Computed values

Compound	Space group	System	Theory	Remark	Result	experiment
Mn3Cu2Ag3	No. 71	on the lattice of Mn3Cu2Zn3	DFT (r2SCAN)	-	electronic density of states near the Fermi level (within about 0.2 eV) 0.445 states/eV per atom; spin polarization ratio near the Fermi energy -43.69 %; largest single-site spin moment (m_max) 3.980 Bohr magnetons	-
C6H6N4O2	No. 2	+1% biaxial strain in the (100) plane	r2SCAN+D3(BJ)	doubtful	m_e* 2.50 mₑ	-
Pt3TeSSe4	No. 156	-	DFT (r2SCAN)	-	reflectivity at 589 nm 49.41 %; n at 589 nm 3.767; optical constant k at λ = 589 nm 2.658; n at 193 nm 1.900; optical constant k at λ = 193 nm 1.711	-
Li2SiWO6	R3	-	MS2	-	m_e* 1.38 mₑ	-
CoNiInSb	Pmma	-3% biaxial strain in the (100) plane	DFT-PBEsol	-	longest Ni–neighbour distance in the first coordination sphere 2.603 Å; out-of-plane strain normal to (100) 4.429 %	-
Sr2PtAg	R3m	-	DFT-PBEsol	doubtful	mean Fermi velocity ⟨v_F⟩ 4.555 10⁵ m/s	-
CTe2	No. 62	-	rev-vdW-DF2	-	m_e* 0.95 mₑ	-
orpiment (As2S3)	P21/c	+2% biaxial strain in the (010) plane	BLYP+D3	-	computed E_g (direct) 2.113 eV	unstrained As2S3 (phase not stated): smallest direct gap = 2.9 eV (single crystal, optical absorption and reflectivity)
zircon-type ScPO4	-	-	DFT (LDA)	-	computed band gap E_g 4.50 eV	optical gap = 7.5 eV (powder, exciton peak in VUV luminescence excitation spectrum)
C6H18Si2S	No. 15	-	PBE0	-	computed E_g (direct) 6.733 eV	-
CsLaIn2Cl6	No. 146	-	DFT-PBEsol	doubtful	m_e* 6.87 mₑ	-
Hf4InC2Sb	P-6m2	-	DFT (r2SCAN)	-	reflectivity at 589 nm 50.55 %; n at 589 nm 2.552; optical constant k at λ = 589 nm 2.833; n at 193 nm 1.814; optical constant k at λ = 193 nm 2.190	-
CdZn4S3Se2	I-4m2	-	DFT (r2SCAN)	-	atomic volume 21.8 Å3/atom	-
GdSbO4	No. 88	-	DFT (r2SCAN)	-	computed band gap E_g 3.16 eV	-
SrBi2O4	No. 12	-	r2SCAN+D3(BJ)	-	lattice constant a 19.25 Å; unit-cell parameter b 4.338 Å; c 6.006 Å; ρ 7.560 g/cm3; mean distance to the closest neighbouring atom 2.132 Å; β (conventional cell) 93.55 degrees	a = 19.301, b = 4.356, c = 6.105 Å (X-ray powder diffraction, on the paper's own axes), density = 7.392 g/cm³ (from XRD lattice parameters)
Mg4ZnHgAs4	No. 156	-	hybrid DFT (HSE06)	-	computed E_g (direct) 0.823 eV; optical transition energy (median) 3.993 eV	-